First-principles data

Compound, Space group, Case, Theory, Result, observed
Eu4Sb2O, I4/mmm, -, PBEsol, a-axis length 4.772 Å; c lattice constant 16.52 Å; D_calc 7.660 g/cm^3; mean nearest-neighbour (NN) spacing 2.729 Å, "a = 4.919, c = 17.124 Å"
sulfuryl chloride (SO2Cl2), Fdd2, at 2 GPa, r2SCAN+D3(BJ), a-axis length 9.603 Å; unit-cell parameter b 13.84 Å; D_calc 2.412 g/cm^3; mean nearest-neighbour (NN) spacing 1.653 Å; minimum first-shell coordination distance d_min of Cl 2.000 Å; longest Cl bond length in the first coordination shell 2.000 Å, -